Within r2SCAN meta-GGA, orthorhombic Ru3Nb2Ta [Pmma, no. 51] is found to have a computed band gap of 0.00 eV.
orthorhombic B2Cl4 [Pbca, no. 61] was studied in r2SCAN+rVV10, where its computed band gap equals 3.14 eV.
Within r2SCAN meta-GGA, tetragonal Ga4Zn5 [I4/mmm, no. 139] is found to have a computed band gap of 0.00 eV.
Within r2SCAN+U, tetragonal LuCeLi2F8 [I-4, no. 82] is found to have a computed band gap of 2.08 eV.
V3AsO9 [Cc] was studied in HSE06 hybrid DFT, where its computed band gap equals 3.40 eV.
Within HSE06 hybrid DFT, triclinic C16H12Mn3N2O16 [P-1, no. 2] is found to have a computed band gap of 2.65 eV.
triclinic Na2HP3O9 [P-1, no. 2] was studied in r2SCAN meta-GGA, where its computed band gap equals 6.21 eV.
monoclinic Al11RuSr [C2/m, no. 12] was studied in r2SCAN meta-GGA, where its computed band gap equals 0.00 eV.
tetragonal Ca3Rb4H10 [I4/mmm, no. 139] was studied in HSE06 hybrid DFT, where its computed band gap equals 4.30 eV.
rhombohedral Tc3LaO12 [R3c, no. 161] was studied in HSE06 hybrid DFT, where its computed band gap equals 4.89 eV.
orthorhombic NiNa3H5 [Cmcm, no. 63] was studied in HSE06 hybrid DFT, where its computed band gap equals 1.62 eV.
triclinic Li4Ge5O12 [P-1, no. 2] was studied in HSE06 hybrid DFT, where its computed band gap equals 5.08 eV.
Within r2SCAN+rVV10, triclinic C20H30N8O8 [P-1, no. 2] is found to have a computed band gap of 2.24 eV.
monoclinic Ge5F12 [P21/c, no. 14] was studied in HSE06 hybrid DFT, where its computed band gap equals 5.80 eV.
Within r2SCAN meta-GGA, LiSc2TaN4 [Fmm2] is found to have a computed band gap of 0.79 eV.
monoclinic Bi2TbK3Te6 [C2/m, no. 12] was studied in HSE06 hybrid DFT (remark: 4f levels left out), where its computed band gap equals 2.30 eV.
trigonal Te [P3121, no. 152] was studied in GW (G0W0@r2SCAN), where its computed band gap equals 0.51 eV. Experimentally, Te (P3121) has a band gap of 0.33 eV.
rhombohedral Ni3Co6MoTi2 [R3m, no. 160] was studied in r2SCAN meta-GGA, where its computed band gap equals 0.00 eV.
Within HSE06 hybrid DFT, hexagonal AuCsCl2 [P63/mmc, no. 194] is found to have a computed band gap of 4.98 eV.
Within r2SCAN meta-GGA, monoclinic GaIrZr2 [P21/m, no. 11] is found to have a computed band gap of 0.00 eV.
triclinic C8H20Cu4N2O18P4 [P-1, no. 2] was studied in HSE06 hybrid DFT, where its computed band gap equals 4.03 eV.
Within HSE06 hybrid DFT, CsCl-type AuCs is found to have a computed band gap of 1.17 eV. As measured, it has an optical gap of 2.5 eV (strong excitonic absorption threshold, weaker absorption at lower energies, optical absorption).
Within HSE06 hybrid DFT, tetragonal CrIr2Ge [I4/mmm, no. 139] is found to have a computed band gap of 0.00 eV.
Within HSE06 hybrid DFT, monoclinic C6H6N4O4 [Cc, no. 9] is found to have a computed band gap of 2.24 eV.